ZrTaCSi (R3m) | MACE-MPA-0 (machine-learned potential) | lowest zone-center optical phonon frequency (negative if imaginary): 100.4 cm⁻¹
half-Heusler PdScSb, +1.5% biaxial strain in the (110) plane | SevenNet-l3i5+D3(BJ) (machine-learned potential) | elastic strain energy: 3.973 meV/atom | average in-plane stress (tensile positive): 1.990 GPa
Pb2GeSi5 (Cm) | PBEsol | ρ_calc: 5.339 g/cm3 | mean NN distance: 2.460 angstrom | lattice parameter a: 8.120 angstrom | b: 8.259 angstrom | c lattice constant: 5.821 angstrom | angle between the a and c axes of the conventional cell: 90.79 degrees
HfSn2S3Se3 (P3m1) | PBE+D3(BJ) | volume: 23.7 Å3/atom
caesium silver bismuth chloride double perovskite (Fm-3m), -1.2% biaxial strain in the (111) plane | PBE | volume: 32.4 Å3/atom; vs experiment: unstrained Cs2AgBiCl6 (Fm-3m): volume 31.43 Å³/atom (293 K, diffraction)
Hf2PbSrO6 (P4/mmm) | PBEsol | volume: 13.8 Å3/atom
Ta2YCs2O8 (P4/mmm) | SevenNet-0 (machine-learned potential) | bulk elastic modulus: 56 GPa
Ge4SSe2Te (Pm) | rev-vdW-DF2 | distance from sulfur to the closest atom in its first coordination shell: 2.422 angstrom | longest S–X distance (X = first-shell neighbor): 2.525 angstrom
cadmium metal (Cd) (P6/mmm) | PET-OMat-S (machine-learned potential) (remark: doubtful: it relaxed to a cell whose proportions differ from the given one's by over 8%) | volume: 24.4 Å3/atom; vs experiment: Cd (P63/mmc): volume 21.59 Å³/atom (diffraction)
LiLaTi2O6 (P4/mmm) | r2SCAN | ρ_calc: 4.825 g/cm3 | mean NN distance: 2.079 angstrom | lattice parameter a: 3.853 angstrom | c lattice constant: 7.825 angstrom | mean distance between the lithium site and the 12 closest atoms: 2.796 angstrom
ordered Ge0.75Sn0.25 (P-4m2), +2.4% uniaxial strain along [110] | TPSS | volume: 26.9 Å3/atom
Ag2CuSn (Pmm2) | PW91+SOC | mean density of states in a window of roughly ±0.2 eV centred on EF: 0.269 states/eV per atom
HgCdSSe (P3m1) | RPBE | bulk elastic modulus: 41 GPa
ordered Zr0.5Ti0.5Si (Pmmm) | PBE | volume: 16.4 Å3/atom
titania-B | r2SCAN | volume: 11.9 Å3/atom; vs experiment: TiO2 (P42/mnm): volume 10.41 Å³/atom (diffraction)
VHfO4 (P-4m2) | PBEsol | lowest zone-center optical phonon frequency (negative if imaginary): -153.4 cm⁻¹
W3Ti2NbN6 (P3m1), at 10 GPa | PBE | mean density of states in a window of roughly ±0.4 eV centred on EF: 0.395 states/eV per atom
RuFe (Cmmm) | LDA | magnetic moment per atom: 1.52 μ_B/atom
WRe2S6, sheet | PBEsol | formation energy per atom: -0.52 eV per atom
ordered Mg0.5Zn0.5O (P3m1), +1% uniaxial strain along [0001] | PBEsol | hole effective mass (harmonic mean over directions): 0.930 m_0 | elastic strain energy: 0.375 meV/atom | uniaxial stress (tension positive): 1.167 GPa
Ru2BiLaO6 (P4/mmm) | PET-OMat-S (machine-learned potential) | lowest zone-center optical phonon frequency (negative if imaginary): -267.9 cm⁻¹
LaCr4Si2 (Pnnm) | PBE | volume: 15.7 Å3/atom
delta′-NbN (P63/mmc), started as NiAs type | PBE | mean density of states in a window of roughly ±0.2 eV centred on EF: 0.305 states/eV per atom | avg. Fermi velocity vF: 4.610 10⁵ m/s | E − E_rocksalt: -20.48 meV/atom
CdGeNP (P3m1), at 2 GPa | PET-OMAD-S (machine-learned potential) | volume: 17.5 Å3/atom